DFT results

pyrite-type ZnO₂, copper at the zinc position (Cu_Zn), 1-in-16 replacement | M05 (remark: doubtful) | theoretical largest eigenvalue gap in the neighborhood of the Fermi level: 3.280 eV | theoretical energy separation between the highest filled and lowest empty states: 3.280 eV; vs experiment: ZnO2 (Pa-3): band gap 4.6 eV (nanostructure, optical absorption)
Sn₂Si₂CGe₃ (space group Cmm2, no. 35), neutral silicon vacancy (V_Si) (next to 1 C), 32-atom supercell | DFT-PBEsol | density of states within about 0.4 eV of the Fermi energy: 0.266 states/eV per atom
PbHfO₃ (space group P2₁/m, no. 11), (010) slab, 10.3-Å-thick slab | TASK | ionization energy: 5.13 eV
LaCu₃P₂ (space group C2/m, no. 12) | DFT-PBEsol (remark: without LO-TO splitting) | top zone-centre optical mode: 340 1/cm
Ti5In2Sb (space group I4/mmm), neutral Sb interstitial, 32-atom cell, from the pure elements | SevenNet-0 (machine-learned potential) | E_f: 2.34 eV
RbCa₂Cl₅ (space group Immm, no. 71), (100) slab, 4.2-Å-thick slab | DFT-HSE06 | electron affinity (EA): 1.64 eV
ZrIrPtZn (space group I-4m2), (100) surface, 4.1 Å film | DFT-r2SCAN | mean NN distance: 2.598 angstrom | vertical distance between the film's topmost and bottommost nuclei: 2.496 angstrom | shortest interatomic contact: 2.552 angstrom
InGa₃Se₃S (space group Pm, no. 6) | HSE06+D3 | mean layer spacing: 8.230 angstrom